α-quartz silicon(IV) oxide (#154), -1% (0001) biaxial strain by PET-MAD-S 1.6 (machine-learned potential) -> V/N 12 Å^3/atom; vs observed: unstrained SiO2 (P3221): volume = 12.56 Å³/atom (diffraction)
Ca2AlTaO6 (P4/mmm) by LDA -> V/N 11 Å^3/atom
tetragonal ordered InSb0.25As0.5P0.25 (#111) by PET-OMat-S (machine-learned potential) -> V/N 31 Å^3/atom
cubic TiN (titanium(III) nitride) (#225), in the InN lattice by LAK -> DOS within ~0.2 eV of EF 0.666 states/eV per atom, Fermi-surface average of vF 4.963 10⁵ m/s
rhombohedral Ge2ZrSnO6 (#160), -1% (10-10) biaxial strain by LDA (remark: doubtful) -> hole effective mass (harmonic mean over directions) 1.852 mₑ
beta-tin germanium (#141) by GFN1-xTB (tight binding) -> V/N 19 Å^3/atom; vs observed: Ge (Fd-3m): volume = 22.64 Å³/atom (298 K, diffraction)
In4TeSeS2, sheet, -1% uniaxial strain in its plane, at right angles to a shortest lattice vector by PBE -> calculated direct gap Eg,dir 1.405 eV
monoclinic PtPdSi2 (#11), -3% (001) biaxial strain by LDA -> calculated bandgap energy 0.0 eV